Computed values

## LiSr₂CuO₄ (space group P4/mmm)
N12 results
remark: without LO-TO splitting
highest zone-center phonon: 584 cm⁻¹

## TaSe₂ (space group R3̄m)
HSEsol results
calculated band gap: 0.00 eV
measured: TaSe2 (P63/mmc): band gap = 0 eV (a metal, no gap)

## Zr₄TiC₄ (space group I4/m)
DFT (PBEsol) results
remark: without LO-TO splitting
highest zone-center phonon: 657 cm⁻¹

## Mn₄Co₈SnPb₃ (space group Pm3̄m), -0.8% strain applied along the [001] axis
PBEsol+DMFT results
calculated band gap: 0.00 eV

## SnWO₅ (space group C2), +3% strain applied along the [010] axis
evGW@r2SCAN results
calculated smallest direct gap: 4.857 eV

## Co₃IrNi₂ (space group P2/m)
r2SCAN meta-GGA results
longitudinal speed of sound in a polycrystal: 5.207 km/s
transverse speed of sound in a polycrystal: 2.587 km/s
elastic Debye temperature: 383.3 K

## MgZnInAl₂ (space group I4mm)
r2SCAN+SOC results
density of states within about 0.2 eV of the Fermi level: 0.234 states/eV per atom

## Co₂NiCu₅ (space group C2/m)
DFT (PBEsol) results
density of states within about 0.2 eV of the Fermi level: 0.879 states/eV per atom
spin polarisation near the Fermi level: -61.40 %
largest spin moment on one atom: 1.574 μB

## CdPbAs₂ (space group I4̄2d)
AM05 results
volume: 29.9 Å³ per atom

## Pt2PdFe3 (space group P3m1)
WC results
magnetic moment: 1.63 μB per atom

## Cs2InSb (space group P21/m), +1% uniaxial strain along [010]
PET-OMAD-S (machine-learned potential) results
volume: 46.8 Å³ per atom

## Hg₂CdTe₃ (space group P3̄m1)
BEEF-vdW results
density of states within about 0.2 eV of the Fermi level: 0.625 states/eV per atom

## N (space group R3̄c)
PET-MAD-S 1.6+D3(BJ) (machine-learned potential) results
volume: 21.2 Å³ per atom

## V₃Mn₂ReCo₃Pt₃ (space group P1̄), +0.75% equibiaxial strain in (100)
DFT (PBEsol) results
remark: doubtful
longest distance from Co to its first shell of neighbours: 2.640 Å
strain normal to the (100) plane: -0.453 %

## SrCaY4O8 (space group Amm2)
HSE06 hybrid DFT results
calculated band gap: 4.65 eV

## K₂MoOCl₅ (space group I4mm), -1% strain applied along the [100] axis
r2SCAN meta-GGA results
calculated band gap: 1.38 eV

## LaB₄C₄ (space group P6̄m2)
N12 results
formation energy: -0.13 eV per atom

## WIr₄ (space group I4/m), cell parameters taken from WAu₄
HSE06 hybrid DFT results
density of states within about 0.2 eV of the Fermi level: 0.735 states/eV per atom

## MnZnCr₃AlSe₈ (space group R3m)
r2SCAN meta-GGA results
formation energy: -0.90 eV per atom

## PbAl2HfO6 (space group Amm2)
r2SCAN meta-GGA results
remark: doubtful
hole mass (harmonic mean over directions): 1.216 m_e

## ThBi (space group R3̄m), +2% strain applied along the [0001] axis
DFT (PBEsol) results
calculated band gap: 0.00 eV

## Zr₃Se₂ (space group I4/mmm)
r2SCAN+D3(BJ) results
lattice constant a: 3.619 Å
lattice constant c: 16.38 Å
density: 6.682 g/cm³
mean distance to the nearest neighbour: 2.749 Å
shortest distance from Se to its first shell of neighbours: 2.731 Å
longest distance from Se to its first shell of neighbours: 2.822 Å

## Ti₃Zr₃VBi₂ (space group P6̄2m)
r2SCAN+SOC results
volume: 20.8 Å³ per atom

## C4H12F4O2S2Sn2 (space group P-1), at 1.5 GPa
rVV10 results
remark: without LO-TO splitting
highest zone-center phonon: 3098 cm⁻¹

## WRh2Al (space group P4/mmm)
SCAN results
volume: 13.6 Å³ per atom

## MnIr₃O₈ (space group R3̄m)
HSE12s results
remark: doubtful
magnetic moment: 0.00 μB per atom

## CaCdMo₂O₈ (space group I4̄)
DFT (PBEsol) results
remark: without LO-TO splitting
highest zone-center phonon: 864 cm⁻¹

## C₅N₄ (space group R3c), +2.25% shear deformation between [11̄00] and [112̄0]
SCAN+rVV10 results
calculated smallest direct gap: 6.431 eV

## ordered Mg₀.₇₅Zn₀.₂₅Se₀.₇₅Te₀.₂₅ (space group Pm)
DFT (PBEsol) results
formation energy: -0.99 eV per atom

## Ag₃CuIn₂ (space group Amm2)
AM05 results
density of states within about 0.2 eV of the Fermi level: 0.260 states/eV per atom

## NaGaTe₂ (space group P4̄m2), -1% equibiaxial strain in (001)
r2SCAN meta-GGA results
calculated band gap: 0.69 eV

## LuGeTeO₆ (space group P312)
MACE-MPA-0 (machine-learned potential) results
lowest optical phonon at the zone centre (negative if imaginary): 68.65 cm⁻¹